Computed values

With DFT-PBEsol, we obtain for α-AlO(OH) a bulk elastic modulus of 160 GPa. Experimentally, it has a bulk modulus of 145.3 GPa (ultrasonics by Haussühl).

Calculations on CaB3O3(OH)5·4H2O [P2_1/c] with DFT-r2SCAN yield a bulk elastic modulus of 32 GPa.

Calculations on rock-salt TiC [Fm-3m] with optB86b-vdW yield a bulk elastic modulus of 260 GPa. Experiment gives TiC (Fm-3m) a bulk modulus of 247 GPa (initial value from lattice parameter compression, shock-based marker pressure scale, high-pressure X-ray diffraction).

With PBEsol, under hydrostatic pressure, we obtain for geikielite (MgTiO3) [R-3] a bulk elastic modulus of 170 GPa. As measured, it has a bulk modulus of 161 GPa (single crystal, high-pressure single-crystal X-ray diffraction).

With DFT-PBE, we obtain for szomolnokite (FeSO4·H2O) [C2/c] a bulk elastic modulus of 45 GPa. In the lab, FeSO4·H2O (C2/c) shows a bulk modulus of 45 GPa (high-pressure diffraction).

With SCAN, we obtain for body-centered cubic Nb a bulk elastic modulus of 178 GPa. Experimentally, Nb (Im-3m) has a bulk modulus of 171.8 GPa (single crystal, from measured elastic constants).

Calculations on beta-AgI [P6_3mc] with r2SCAN+D4 yield a bulk elastic modulus of 31 GPa. When it is measured, the bulk modulus is 24 GPa (β).

With revPBE, we obtain for Tl3AsSe3 [R3m] (remark: it relaxed far from the starting structure) a bulk elastic modulus of 3 GPa.

Calculations on alpha-Zr with DFT (LDA) yield a bulk elastic modulus of 104 GPa. Experiment gives it a bulk modulus of 89.2 GPa.

With r2SCAN+D4, we obtain for CaZn2 [Imma] a bulk elastic modulus of 52 GPa.

With r2SCAN+rVV10, we obtain for CsH2PO4 [P21/m] a bulk elastic modulus of 27 GPa.

Calculations on scheelite-type PbWO4 with PBEsol, Reuss's bound at 300 K, on the crystal relaxed again in that yield a bulk elastic modulus of 69 GPa. Experiment gives PbWO4 (I41/a) a bulk modulus of 67 GPa.